Simulation summary

When Ca2NH (Fd-3m) is measured, the volume is 16.28 Å³/atom (293 K, diffraction). Within r²SCAN+D3(BJ), Ca2NH in Fd-3m is found to have a volume of 15.6 Å^3/atom.

LaZnAl in Imm2 was studied in r²SCAN, where its volume equals 23.0 Å^3/atom.

Co6AgIrAl8 in Pm-3m, No. 221 was studied in PET-OMat-S (machine-learned potential), where its volume equals 12.5 Å^3/atom.

Within SevenNet-l3i5 (machine-learned potential), FePd3 in R-3m, No. 166 is found to have a volume of 14.8 Å^3/atom.

Measurements on BP (F-43m) find a volume of 11.68 Å³/atom (diffraction). BP in P63/mmc was studied in GFN1-xTB (tight binding), where its volume equals 17.0 Å^3/atom.

Within r²SCAN, Rh4Ag5 in I4/mmm, No. 139 is found to have a volume of 15.6 Å^3/atom.

Within PBEsol, Mg8SiGe3O16 in Pm is found to have a volume of 10.8 Å^3/atom.

Within r²SCAN, BaHfAs2O8 in C2/m, No. 12 is found to have a volume of 15.8 Å^3/atom.

Within PBEsol, CoPt3Ni2 in C2/m is found to have a volume of 12.9 Å^3/atom.

Within MACE-MPA-0 (machine-learned potential), TaNiSi in R-3m, No. 166 is found to have a volume of 15.3 Å^3/atom.

Within PET-OMat-S (machine-learned potential), BaEu2Cu6Al3 in C2/m, No. 12 is found to have a volume of 21.0 Å^3/atom.

Zr4ZnCdO in P-1, No. 2 was studied in r²SCAN, where its volume equals 18.5 Å^3/atom.

Within r²SCAN+rVV10, Pb2SnBr6 in C2/m, No. 12 is found to have a volume of 34.7 Å^3/atom.

Within r²SCAN, Ta6RhNi in Pm-3, No. 200 is found to have a volume of 16.6 Å^3/atom.

Within r²SCAN, Sc5GeSeS4 in C2/m is found to have a volume of 20.3 Å^3/atom.

CdSnSb2 in I-42d was studied in r²SCAN, where its volume equals 35.0 Å^3/atom.

SrRhGa3 in I4mm, No. 107 was studied in r²SCAN, where its volume equals 20.2 Å^3/atom.

CuInGa3 in P2_1/m, No. 11 was studied in SevenNet-0 (machine-learned potential), where its volume equals 18.9 Å^3/atom.

NiZn5 in Amm2, No. 38 was studied in r²SCAN, where its volume equals 13.0 Å^3/atom.

CaMg3F8 in Immm, No. 71 was studied in r²SCAN, where its volume equals 12.1 Å^3/atom.

Pt2TiPdSiGe in P4mm was studied in PET-OMat-S (machine-learned potential), where its volume equals 16.0 Å^3/atom.

FeCo4Ni2 in Cm, No. 8 was studied in MEAM (force field), where its volume equals 11.2 Å^3/atom.

SrCa2Te3 in P-3m1, No. 164 was studied in PBEsol, where its volume equals 32.7 Å^3/atom.

Rb2AgCl7 in C2/m, No. 12 was studied in HSE06, where its volume equals 32.6 Å^3/atom.

Re2SSeTe2 in P-1, No. 2 was studied in MACE-MPA-0+D3(BJ) (machine-learned potential), where its volume equals 21.6 Å^3/atom.

MgCdZnSe3 in P63mc was studied in PBEsol, where its volume equals 25.5 Å^3/atom.

Pd5Cd in C2/m was studied in HSE06, where its volume equals 15.6 Å^3/atom.

Sc4FeCoSi2Ge2 in Cm was studied in HSE06, where its volume equals 16.3 Å^3/atom.

Li2NbVS4 in Amm2, No. 38 was studied in r²SCAN, where its volume equals 15.1 Å^3/atom.

Within r²SCAN+D3(BJ)-ATM, LaAgOSe in P4/nmm, No. 129 is found to have a volume of 19.8 Å^3/atom.

When La2Ti2O7 (P21) is measured, the volume is 12.65 Å³/atom (diffraction). Within HSE06, lanthanum dititanate (La2Ti2O7) in C2/m, No. 12 is found to have a volume of 16.5 Å^3/atom.

Within PET-OMAD-S (machine-learned potential), Ca3Au4Ge2 in C2/m, No. 12 is found to have a volume of 21.3 Å^3/atom.